As2 Bi1 La6 P2 Sb1 in C2/m by MACE-MPA-0 (machine-learned potential) -> volume 31.2 Å³ per atom
Ge2 Mo1 Ru1 in P21 by PBEsol -> volume 14.6 Å³ per atom
Ti3VMoC5 in Cm by WC -> volume 9.8 Å³ per atom
lithium orthoniobate in C2/m by MACE-MPA-0 (machine-learned potential) -> volume 9.8 Å³ per atom [observed: volume 9.39 Å³/atom (20 K, diffraction)]